C10H10Br4I2N2O2U (P-1): theory against experiment

Volume. In the lab it is 16.79 Å³/atom (293 K, diffraction). Calculations give 15.92 Å³/atom with r2SCAN+rVV10.